Computed values

r2SCAN+rVV10 predicts that MgIn2F4 (I4/mmm, tetragonal) has a density of 4.90 g/cm^3 and an E_coh of 4.14 eV atom⁻¹.
r2SCAN+rVV10 gives (HBr)(HI)3 (R3, rhombohedral) a net magnetization of 0.0 μB per atom.
DFT (r2SCAN) predicts that α-PbO2-type GeO2 (Pbcn, orthorhombic) has a mean atomic volume of 9 Å^3/atom. As measured, GeO2 (P42/mnm) has a volume of 9.21 Å³/atom (diffraction).
DFT (r2SCAN) gives Y2Ti3MoO12 (P-1, triclinic) an optical permittivity ε_opt of 5.65, a lowest optic-mode frequency ω_opt,min of 78 cm⁻¹ and a highest Γ-point phonon frequency including LO–TO splitting of 909 cm⁻¹.
the Wannier-Mott model (on r2SCAN's masses and permittivity) predicts that Zr2NbO2N3 (Cmcm, orthorhombic) has an effective Bohr radius of the Mott-Wannier exciton of 11.2 Å and an E_b (Wannier-Mott) of 0.093 eV.
r2SCAN+rVV10 gives LiLaI2 (R-3m, rhombohedral) a density of 5.64 g/cm^3, an E_coh of 3.47 eV atom⁻¹ and a N(E_F) of 0.291 per eV per atom.
DFT (r2SCAN) predicts that Li7NiMo2O10 (P-1, triclinic) (remark: the magnetic order is undecided) has a largest atom-resolved magnetic moment of 1.61 Bohr magnetons, a saturation magnetisation μ_0M_s of 0.13 T and an energetic preference for ferromagnetism over the lowest-lying alternative ordering of -1 meV per magnetic atom.
DFT (r2SCAN) predicts that ZnZrO3 (R3c) has an electronic dielectric permittivity ε_el (r2SCAN meta-GGA) of 4.58.
r2SCAN+rVV10 predicts that SrCO3 (R3m, rhombohedral) has a mean atomic volume of 12 Å^3/atom. In the lab, SrCO3 (Pnma) shows a volume of 12.84 Å³/atom (diffraction).
hybrid DFT (HSE06) predicts that PdTeS (Pca21, orthorhombic) has a calculated band gap E_g of 1.2 eV.
DFT-PBEsol gives BaPtBi3 (I4mm, tetragonal) (wavelength: 633, thickness: 10) an average C_abs/V of a small sphere in water (λ = 400–700 nm) of 16.0 μm² per μm³, an average C_abs/V of a small sphere in water (λ = 700–1350 nm) of 4.4 μm² per μm³ and an average interband ε_2 from 800 to 2500 nm of 39.1.
r2SCAN+rVV10 gives Th2GeN2Se2 (R-3m) a net magnetization of 0.0 μB per atom.
DFT (r2SCAN) gives AgHg2In (P4/mmm, tetragonal) a density of 11.50 g/cm^3, an energy relative to competing phases of 81 meV/atom, an E_coh of 1.50 eV atom⁻¹ and a N(E_F) of 0.36 per eV per atom.
DFT (r2SCAN) predicts that CsBrF (I4/mmm, tetragonal) has a calculated E_g (direct) of 2.96 eV.
DFT (r2SCAN) gives Mg2AgAl (I4/mmm) a ΔE_f of -0.1 eV atom⁻¹.
DFT (r2SCAN) predicts that LuIr2B2 (I4/mmm, tetragonal) has a ΔE_f of -0.8 eV atom⁻¹.